HSE06@PBE predicts that an ordered In0.4Al0.6P(100) slab (space group Imm2, No. 44) (4.0 Å thick film) has a calculated bandgap energy of 2.81 eV.

PBEsol gives the (001) surface of rock-salt NbC (space group Fm-3m) (8.9 Å film) a calculated bandgap energy of 0.00 eV. Experimentally, bulk NbC (NaCl type, Fm-3m) has a band gap of 0 eV (a metal, no gap).

HSE06@PBE predicts that a 2D sheet of WSSe (space group Cm, No. 8) (2L) has a calculated bandgap energy of 1.60 eV. Experiment gives WSSe (P3m1) an optical gap of 1.84 eV (film, 1 layer, photoluminescence band centre).

HSE06@PBE predicts that an ordered Si0.5Ge0.5O2(010) slab (space group Cmmm, No. 65) (6.2 Å thick film) has a calculated bandgap energy of 4.07 eV.